DFT results

DFT (r2SCAN) run on copper nitride (Cu3N) (Pm-3m, No. 221) finished: bulk modulus = 129 GPa; vs expt.: bulk modulus 114 GPa (powder, synchrotron X-ray diffraction in a diamond anvil cell)